{"formula": "B2 MgAg", "sg": "Pm-3m", "xc": "DFT (LDA)", "volume [Å³ per atom]": 17.0, "measured": "volume = 16.85 Å³/atom (diffraction)"}
{"formula": "hexagonal sodium antimonide", "sg": "P6₃/mmc, #194", "xc": "PBE+D3(BJ)", "volume [Å³ per atom]": 27.8, "measured": "volume = 29.48 Å³/atom (diffraction)"}